First-principles data

Crystal	Space group	Case	Method	Remark	Result	experiment
monoclinic Ag2CdSiTeS3	#8	substitutional nickel on the silicon site (Ni_Si)	the study of a defect (r2SCAN, along one configuration coordinate)	-	FWHM of the defect emission band at 300 K 0.18 eV	-
tetragonal Ca4MgO5	#79	-	r2SCAN meta-GGA	-	total magnetic moment per atom 0.00 μB/atom	-
cubic Sc6Ni16Ge7	#225	-	r2SCAN meta-GGA	-	volume per atom 13.3 Å³/atom	-
tetragonal Cu32MgHg15O64	#82	-	r2SCAN+U	-	calculated Eg 0.47 eV	-
monoclinic Ru2Rh3	#12	-	r2SCAN meta-GGA	-	total magnetic moment per atom 0.00 μB/atom	-
hexagonal Zr6FeSn2	#189	-	DFT (PBEsol)	-	volumetric mass density 7.49 g cm⁻³; decomposition energy ΔEd (compound minus competing phases) -9 meV atom⁻¹; total density of states (TDOS) at EF 1.23 per eV per atom	-
Li4Mn3O7	P-1	-	r2SCAN+U	-	calculated Eg 1.62 eV	-
orthorhombic SnIrSe	#61	-	HSE06 hybrid DFT	-	calculated minimum direct band gap 1.27 eV	-
monoclinic CeTeO5	#15	-	r2SCAN meta-GGA	-	volumetric mass density 5.82 g cm⁻³; decomposition energy ΔEd (compound minus competing phases) -23 meV atom⁻¹; crystal binding energy relative to isolated atoms 5.07 eV per atom	-
rhombohedral Ni3CoO6	#148	neutral oxygen vacancy defect (Vac_O)	r2SCAN meta-GGA	-	change in net magnetic moment per vacancy 0.00 Bohr magnetons	-
Cu2ZnSnSe3S	P1	(-111) surface	r2SCAN meta-GGA	may be polar	surface energy γ 0.46 J/m^2	-
monoclinic Li4C3	#12	-	an optimally tuned hybrid	-	calculated Eg 2.09 eV	-
orpiment (As2S3)	P21/c	-	r2SCAN+D4	-	volume per atom 24.0 Å³/atom	volume 23.38 Å³/atom (diffraction)
monoclinic SrRhPb(100) surface	#12	-	r2SCAN meta-GGA	-	surface energy γ 0.48 J/m^2	-
orthorhombic HgC3N2H6Cl2(113) surface	#70	-	band alignment in G0W0 (on r2SCAN's bands)	about 0.5 eV less on a face of like energy	E_vac − E_VBM at the G0W0 level 8.16 eV; E_vac − E_CBM (G0W0, most stable face) 3.44 eV	-
cubic ReIrGa2	#225	-	r2SCAN meta-GGA	-	volumetric mass density 15.35 g cm⁻³; decomposition energy ΔEd (compound minus competing phases) 369 meV atom⁻¹; crystal binding energy relative to isolated atoms 5.09 eV per atom; total density of states (TDOS) at EF 0.92 per eV per atom	-
rhombohedral Ag3ScCl6	#148	-	r2SCAN meta-GGA	-	shear modulus G 10 GPa; Young's modulus E 26 GPa	-
hexagonal Bi2Si3O9	#176	-	r2SCAN+rVV10	-	volumetric mass density 5.68 g cm⁻³; decomposition energy ΔEd (compound minus competing phases) 3 meV atom⁻¹; crystal binding energy relative to isolated atoms 5.72 eV per atom	-
rhombohedral CrMoF6	#148	-	a search for hops corrected in HSE06 (with a learned potential, which alone relaxed some or all structures)	here with no correction for the supercell's size	activation energy for fluorine migration by the vacancy mechanism along the most favourable path, calculated with HSE06 0.925 eV	-
hexagonal Hf4Al3	#191	-	r2SCAN+rVV10	-	volume per atom 18.9 Å³/atom	-
huntite-type YGa3(BO3)4	R32	(01-12) surface	r2SCAN meta-GGA	-	surface energy γ 1.47 J/m^2	-
tetragonal Pd9ZnSb2	#123	-	r2SCAN meta-GGA	-	formation energy per atom -0.39 eV per atom	-
tetragonal Ga2TeS2	#109	neutral sulfur vacancy defect (Vac_S), μ_S at the S-rich limit	r2SCAN meta-GGA	-	defect formation enthalpy ΔHf 2.64 eV	-
orthorhombic La2Ni2In(100) surface	#55	non-spin-polarized	r2SCAN meta-GGA	-	surface energy γ 1.08 J/m^2	-